At the DFT-PBEsol level, ZrInN2 (P4/mmm) shows an average DOS within approximately ±0.4 eV of the Fermi level of 0.286 states/eV per atom, a Voigt–Reuss–Hill shear modulus of 81.61 GPa, a VRH-averaged elastic modulus E of 215.6 GPa, a maximum zone-centre phonon frequency ω_max of the modelled cell of 482.6 cm-1, an E_mix (ref. ZrN and InN, both Fm-3m) of 189.2 meV/atom and a ν (Hill average) of 0.321. At the DFT-PBEsol level, La4PTe3 (Pm-3m) shows an average DOS within approximately ±0.4 eV of the Fermi level of 0.547 states/eV per atom, a Voigt–Reuss–Hill shear modulus of 31.64 GPa, a VRH-averaged elastic modulus E of 81.90 GPa, a maximum zone-centre phonon frequency ω_max of the modelled cell of 177.9 cm-1, a ν (Hill average) of 0.294 and a polycrystalline longitudinal elastic wave velocity v_l of 4.101 km s⁻¹. According to DFT-PBE, SrPd2As2 (Fmmm) has an average DOS within approximately ±0.4 eV of the Fermi level of 0.417 states/eV per atom. According to DFT-PBEsol, B2 MoW has an average DOS within approximately ±0.4 eV of the Fermi level of 0.539 states/eV per atom, a Voigt–Reuss–Hill shear modulus of 142.9 GPa, a VRH-averaged elastic modulus E of 370.8 GPa, a maximum zone-centre phonon frequency ω_max of the modelled cell of 242.2 cm-1, an alloy formation energy referenced to the Im-3m phases of molybdenum and tungsten of -10.19 meV/atom and a ν (Hill average) of 0.297. At the WC level, MoAu3 (Fm-3m) (remark: not the ground state; doubtful) shows an average DOS within approximately ±0.4 eV of the Fermi level of 0.974 states/eV per atom and an electron spin polarization in an energy window around E_F of 27.98 %. According to PBE+D3(BJ), In3Sn (I4/mmm) (remark: doubtful: the k-mesh, or the interpolation on it, may be too coarse) has an average DOS within approximately ±0.4 eV of the Fermi level of 0.452 states/eV per atom. At the WC level, ZrScRu2 (P4/mmm) shows an average DOS within approximately ±0.4 eV of the Fermi level of 0.495 states/eV per atom. At the DFT-r2SCAN level, Ru2AlSi (P4/mmm) (1/1 SL) (remark: doubtful) shows an average DOS within approximately ±0.4 eV of the Fermi level of 0.370 states/eV per atom. At the DFT-PBEsol level, Cu3Pt (Pm-3m) shows an average DOS within approximately ±0.4 eV of the Fermi level of 0.415 states/eV per atom, a Voigt–Reuss–Hill shear modulus of 64.68 GPa, a VRH-averaged elastic modulus E of 175.0 GPa, a maximum zone-centre phonon frequency ω_max of the modelled cell of 240.5 cm-1, an alloy formation energy referenced to the Fm-3m phases of platinum and copper of -134.0 meV/atom and a ν (Hill average) of 0.353. According to r2SCAN+D4, Be (P6_3/mmc) (remark: doubtful) has an average DOS within approximately ±0.4 eV of the Fermi level of 0.060 states/eV per atom. At the WC level, TaW (P4/nmm) (2/2 SL) shows an average DOS within approximately ±0.4 eV of the Fermi level of 0.622 states/eV per atom. At the DFT-r2SCAN level, Ru4AlSi3 (Im-3m) shows an average DOS within approximately ±0.4 eV of the Fermi level of 0.201 states/eV per atom. According to DFT-PBEsol, rock salt TiN (Fm-3m) has an average DOS within approximately ±0.4 eV of the Fermi level of 0.398 states/eV per atom, a Voigt–Reuss–Hill shear modulus of 187.8 GPa, a VRH-averaged elastic modulus E of 466.0 GPa, a C11 of 606.4 GPa, a C12 of 146.5 GPa and a C44 of 163.9 GPa. In experiments on TiN (Fm-3m), the shear modulus is 173 GPa (Brillouin scattering), the Young's modulus is 440 GPa, the C11 is 625 GPa (cubic), the C12 is 165 GPa (cubic) and the C44 is 163 GPa (cubic). According to vdW-DF-cx, rock salt ScSe has an average DOS within approximately ±0.4 eV of the Fermi level of 0.580 states/eV per atom. According to DFT-PBEsol, LiAg (P4/nmm) (4/4 SL) has an average DOS within approximately ±0.4 eV of the Fermi level of 0.349 states/eV per atom. According to DFT-PBEsol, Co4HfZrSi4 (Cmmm) has an average DOS within approximately ±0.4 eV of the Fermi level of 0.565 states/eV per atom, a Voigt–Reuss–Hill shear modulus of 116.5 GPa, a VRH-averaged elastic modulus E of 293.5 GPa, a maximum zone-centre phonon frequency ω_max of the modelled cell of 525.2 cm-1, an E_mix (ref. Co2HfSi2 and Co2ZrSi2, both I4/mmm) of 0.275 meV/atom and a ν (Hill average) of 0.260. According to RPBE, B2 MgAg (Pm-3m) has an average DOS within approximately ±0.4 eV of the Fermi level of 0.296 states/eV per atom. According to RPBE, hexagonal TaB2 has an average DOS within approximately ±0.4 eV of the Fermi level of 0.320 states/eV per atom. At the TPSS level, fcc Ir (Fm-3m) shows an average DOS within approximately ±0.4 eV of the Fermi level of 0.969 states/eV per atom. At the DFT-PBE level, LiAg3 (Pm-3m) shows an average DOS within approximately ±0.4 eV of the Fermi level of 0.325 states/eV per atom. According to DFT-PBE, Zr2NbB6 (R-3m) has an average DOS within approximately ±0.4 eV of the Fermi level of 0.203 states/eV per atom and an E_mix (ref. ZrB2 and NbB2, both P6/mmm) of -2.553 meV/atom. According to DFT (LDA), alpha-Ti (P63/mmc) has an average DOS within approximately ±0.4 eV of the Fermi level of 1.220 states/eV per atom. According to DFT-PBEsol, Ca3Cd2Hg (P-3m1) has an average DOS within approximately ±0.4 eV of the Fermi level of 0.635 states/eV per atom, an E_mix (ref. CaHg and CaCd, both Pm-3m) of -0.023 meV/atom, a Voigt–Reuss–Hill shear modulus of 22.69 GPa, a VRH-averaged elastic modulus E of 56.78 GPa, a maximum zone-centre phonon frequency ω_max of the modelled cell of 176.0 cm-1 and a ν (Hill average) of 0.252. At the DFT (LDA) level, Mg4TlAg3 (Im-3m) shows an average DOS within approximately ±0.4 eV of the Fermi level of 0.265 states/eV per atom and an E_mix (ref. MgTl and MgAg, both Pm-3m) of 33.32 meV/atom. At the DFT (LDA) level, RuIr3 (Pm-3m) shows an average DOS within approximately ±0.4 eV of the Fermi level of 0.923 states/eV per atom. At the DFT-PBEsol level, rock-salt TiC (Fm-3m) shows an average DOS within approximately ±0.4 eV of the Fermi level of 0.160 states/eV per atom, a Voigt–Reuss–Hill shear modulus of 190.3 GPa, a VRH-averaged elastic modulus E of 461.2 GPa, a C11 of 551.9 GPa, a C12 of 124.0 GPa and a C44 of 176.1 GPa. Measurements on it find a shear modulus of 182 GPa (isotropic average of measured elastic constants), a Young's modulus of 462 GPa (298 K), a C11 of 500 GPa (cubic, single crystal, 298 K), a C12 of 113 GPa (cubic, single crystal, 298 K) and a C44 of 178 GPa (halite, single crystal). At the LAK level, LuTi3N4 (Pm-3m) shows an average DOS within approximately ±0.4 eV of the Fermi level of 0.374 states/eV per atom. According to DFT-PBE, Ru3Ir (Pm-3m) has an average DOS within approximately ±0.4 eV of the Fermi level of 1.033 states/eV per atom and an alloy formation energy referenced to the Fm-3m phases of iridium and ruthenium of -66.41 meV/atom. According to DFT-PBEsol, TaTiC2 (P4/nmm) (2/2 SL) has an average DOS within approximately ±0.4 eV of the Fermi level of 0.260 states/eV per atom. At the rSCAN level, CsCl-type ScCu shows an average DOS within approximately ±0.4 eV of the Fermi level of 0.717 states/eV per atom. At the r2SCAN+D3(BJ) level, BaSr (P4/mmm) shows an average DOS within approximately ±0.4 eV of the Fermi level of 1.488 states/eV per atom. At the DFT-r2SCAN level, Ti2CN (P4/mmm) (1 + 1 superlattice) shows an average DOS within approximately ±0.4 eV of the Fermi level of 0.299 states/eV per atom.